Calculated properties

NiRh3Al5O (I-4m2) / r²SCAN / elastic shear modulus 103 GPa / modulus of elasticity 262 GPa
LiNbO3-type MgTiO3 (R3c) / GGA-PBEsol / computed direct gap E_g^dir 3.65 eV [experiment: MgTiO3 (R-3): band gap = 3.7 eV (298 K)]
Dion–Jacobson layered perovskite Ta3Ba2CsO10 / r²SCAN / atomic volume 16 Å^3/atom
KRu11O44(BrO3) (P1) / HSE / computed band gap including spin-orbit coupling 1.21 eV
TaHfYB6(22-41) slab (P-6m2, hexagonal) / r²SCAN / surface energy γ 2.8 J m-2
Bi4PbSi5O18 (Pm, monoclinic) / r²SCAN / ΔE_f -2.2 eV atom⁻¹
Ac4Cu2Te3 (C2/m), (10-1) surface / r²SCAN / vacuum work function 2.8 eV
Be2CdSe3 (Fdd2, orthorhombic) / a hybrid's calculation of manganese's light (HSE06 ΔSCF on r2SCAN+U's structure, scaled to measurement) / emission energy E_em of Mn²⁺ 2.09 eV
Ca2Cu6Pt7AuO24 (P-1) / r²SCAN / ΔE_f -0.9 eV atom⁻¹
InHg2AgS4 (Cm, monoclinic) / HSE / computed direct gap E_g^dir 0.69 eV / computed band gap including spin-orbit coupling 0.68 eV
NbBiRbCs4O3 (Pca21, orthorhombic) / r2SCAN+rVV10 / ΔE_f -1.6 eV atom⁻¹
LiMgOF (P4/mmm) / r²SCAN / crystal density 3.03 g/cm^3 / formation energy with respect to competing phases 308 meV per atom / cohesive energy 4.52 eV atom⁻¹
CaNaP (F-43m, cubic) / G0W0@r2SCAN / min. E_g^dir (G0W0, r2SCAN start) 3.24 eV / smallest vertical gap minus band gap by single-shot GW on r2SCAN orbitals 0.14 eV
GeWSiN4 (R3m, rhombohedral) / r²SCAN / atomic volume 11 Å^3/atom
Cu3Gd12BaO23F (P1, triclinic) / HSE / crystal density 7.65 g/cm^3 / formation energy with respect to competing phases 95 meV per atom
rock-salt calcium telluride / HSE / computed direct gap E_g^dir 3.53 eV